Computed values

According to hybrid DFT (HSE06), Ti2TaC (space group Cmmm, orthorhombic) has a density of states within about 0.2 eV of the Fermi level of 0.482 states/eV per atom and a mean Fermi velocity of 4.120 10⁵ m/s.
According to SOGGA, BaYPdNiO5 (space group P4mm) (at 7.5 GPa) has a volume of 12 Å³/atom.
At the GW (G0W0 from r²SCAN) level, a two-dimensional structure of PbFBr shows a calculated band gap of 5.1 eV.
According to optB88-vdW, ordered Sr0.25Ca0.75O3 (space group C2, monoclinic) has a hole mass (harmonic mean over directions) of 2.142 m_e.
According to PBEsol+D3, POI3 (space group Pmn21) (+0.5% uniaxial strain along [001]) (remark: doubtful: it relaxed to a cell whose proportions differ from the given one's by over 8%) has a uniaxial stress, positive in tension of 0.055 GPa.
At the DFT (PBEsol) level, Al3Ni2Fe (space group P4/mmm, tetragonal) shows a reflectance at 589 nm of 50.07 %, a refractive index at 589 nm of 2.383, an extinction coefficient at 589 nm of 2.765, a refractive index at 193 nm of 2.017 and an extinction coefficient at 193 nm of 2.406.
At the OFR2 level, SrPtCuGa2 (space group P4/nmm) (+1.5% biaxial strain in the (001) plane) (remark: doubtful) shows a density of states within about 0.2 eV of the Fermi level of 0.471 states/eV per atom.
At the hybrid DFT (HSE06) level, NbRu5Al4 (space group P4/mmm) shows a bulk modulus of 231 GPa.
At the DFT (PBEsol) level, copper metavanadate (CuV2O6) (space group P-1, triclinic) shows a volume of 13 Å³/atom.
According to hybrid DFT (HSE06), CrP2Se6 (space group R3) (+3% biaxial strain in the (0001) plane, other dimensions held) has a largest spin moment on one atom of 3.092 μB.
At the hybrid DFT (HSE06) level, CuAu3Re (space group C2/c, monoclinic) (remark: doubtful) shows a volume of 16 Å³/atom.
At the DFT (PBEsol) level, PtZnO3 (space group Cmmm, orthorhombic) shows a volume of 11 Å³/atom.
According to rVV10, C12H12Br2Cl2CuN2 (space group P-1) (-1.5% biaxial strain in the (001) plane) has a volume of 12 Å³/atom. In experiments on unstrained C12H12Br2Cl2CuN2 (P-1), the volume is 12.40 Å³/atom (111 K, diffraction).
According to vdW-DF-C09, calcium hydride fluoride (CaHF) (space group Pmmn, orthorhombic) has a calculated band gap of 2.6 eV.
At the hybrid DFT (HSE06) level, RbYbSe2 (space group R-3m) (remark: 4f levels left out) shows a calculated smallest direct gap of 3.715 eV.
According to hybrid DFT (HSE06), HfCs2Br5I (space group I4mm, tetragonal) ((110) plane strained biaxially by +2%, remaining dimensions unchanged) has a mean distance to the nearest neighbour of 2.952 Å, a shortest distance from Cs to its first shell of neighbours of 4.035 Å and a longest distance from Cs to its first shell of neighbours of 4.080 Å.
According to DFT (LDA), In5Cu2 (space group C2/m, monoclinic) (remark: doubtful: it includes the strain energy of another functional's geometry) has a formation energy of 0.1 eV/atom.
At the DFT (r2SCAN) level, InMg2SbO6 (space group R3, rhombohedral) (+2% uniaxial strain parallel to [0001]) shows a median energy of the optical transitions of 9.733 eV, an energy relative to the unstrained cell of 2.923 meV/atom and a uniaxial stress, positive in tension of 4.478 GPa.
According to PET-OMat-S (machine-learned potential), Co2Pt3Mo (space group P-6m2, hexagonal) has an elastic constant C44 of 84.07 GPa, a Poisson's ratio (Hill average) of 0.339, a longitudinal speed of sound in a polycrystal of 4.542 km/s, a transverse speed of sound in a polycrystal of 2.244 km/s and an elastic Debye temperature of 309.5 K.
According to SevenNet-l3i5 (machine-learned potential), CrTiHf2N4 (space group Pmm2, orthorhombic) ((100) in-plane biaxial strain of -1.6%) has a volume of 10 Å³/atom.
According to rev-vdW-DF2, V2MoS4Se2 (space group P-6m2) has a magnetic moment of 0.2 μB/atom.
At the GAM level, AsInO3 (space group Pnma) shows a hole mass (harmonic mean over directions) of 2.287 m_e.
At the TASK level, NaInGeS4 (space group I-4) (remark: doubtful) shows a hole mass (harmonic mean over directions) of 2.244 m_e.
At the hybrid DFT (HSE06) level, PtCu5 (space group Cmmm) (at 5 GPa) shows a calculated band gap of 0.0 eV.